monoclinic C5FeO5 (space group C2/c, No. 15), at 1 GPa by r2SCAN+rVV10 => V/N 14 Å³ per atom; vs measured: C5FeO5 (C2/c) at ambient pressure: volume = 16.01 Å³/atom (diffraction)
Mn4AlC2As (space group P-6m2), spins ferromagnetic by GAM (remark: doubtful: it relaxed to a cell whose proportions differ from the given one's by over 8%) => calculated E_gap 0.0 eV